* manganese distannide (I4/mcm), (110) plane strained biaxially by +2.4%: LAK magnetization M 1.17 μB per atom
* TiCo4Ir (F-43m): revTPSS (remark: doubtful) magnetization M 1.04 μB per atom
* MnNi10 (C2/m): r2SCAN magnetization M 0.94 μB per atom
* ThCr2Si2-type NpCo2Si2: PBEsol (remark: not the ground state) magnetization M 0.75 μB per atom
* MgMnO2 (P21/m), shear strain of +1.5% between the [100] and [010] directions: mBJ magnetization M 0.00 μB per atom
* MoVS2Se2 (P-6m2): SCAN magnetization M 0.16 μB per atom
* Cr3Fe5 (Cmmm), (001) plane strained biaxially by -1%: r2SCAN (remark: doubtful) magnetization M 0.75 μB per atom
* VPt2S6 (P-3m1), at 2 GPa: HSE12s magnetization M 0.12 μB per atom
* InCr4NiSe8 (F-43m), under uniaxial strain of +2.25% in the [001] direction: HSE06 (remark: doubtful) magnetization M 0.78 μB per atom
* VBr2I (Ama2), parallel spin configuration: rev-vdW-DF2 magnetization M 0.50 μB per atom
* CrIr7 (Fm-3m), (111) plane strained biaxially by -1.5%: LDA magnetization M 0.09 μB per atom
* CoRuAl6 (R3m): r2SCAN magnetization M 0.28 μB per atom
* Heusler TaCo2Al: vdW-DF-cx magnetization M 0.42 μB per atom [lab value: saturation moment per atom 0.375 μB]
* zinc-blende manganese telluride, (111) plane strained biaxially by -0.75%: MS-PBEl magnetization M 2.50 μB per atom
* Fe5Zn4Si (P4/mmm): PBEsol magnetization M 0.88 μB per atom
* Mn8Co10NiPd (I4/mmm), -1.2% biaxial strain in the (001) plane: PBEsol magnetization M 1.68 μB per atom
* CoLa2MnO6 (R-3): WC magnetization M 0.60 μB per atom [lab value: CoLa2MnO6 (P21/c): saturation moment per atom 0.568 μB (powder, 5 K, vibrating-sample magnetometry at 5 T)]
* iron selenide (P63/mmc): MN15-L magnetization M 1.68 μB per atom
* C4H12CuN2O4 (P21/c), at 2 GPa: rVV10 magnetization M 0.04 μB per atom
* RuFeCoGa (F-43m): HSE06 magnetization M 1.22 μB per atom
* W2VSe4Te2 (P3m1): rVV10 magnetization M 0.11 μB per atom
* Mn2Fe3Co2Pt (C2/m), under uniaxial strain of +3.6% in the [001] direction: PBEsol magnetization M 2.21 μB per atom
* CrSCl (P3m1), at 6 GPa: rev-vdW-DF2 magnetization M 1.00 μB per atom
* CoPd4 (I4/m), spins ferromagnetic: TM magnetization M 0.68 μB per atom
* Mg2NiGaO6 (R3), (0001) plane strained biaxially by +1%: vdW-DF2 magnetization M 0.10 μB per atom
* HNiOCl (Cm), up-up-down spin configuration: PBEsol magnetization M 0.17 μB per atom
* FePdS2 (P-6m2): r2SCAN magnetization M 0.63 μB per atom
* Fe7Au9 (I4/mmm): r2SCAN (remark: not the ground state) magnetization M 0.18 μB per atom
* Mn3Al2Si (Cmmm), cell parameters taken from Mn3Al2Ge: HSE06 magnetization M 1.59 μB per atom
* MnNi2 (P21/m): r2SCAN (remark: doubtful: the cell isn't fully relaxed) magnetization M 0.04 μB per atom
* Fe4Ir2GaSi (P-4m2): HSE06 magnetization M 1.61 μB per atom
* InV4Cu3O12 (Im-3): mTASK magnetization M 0.10 μB per atom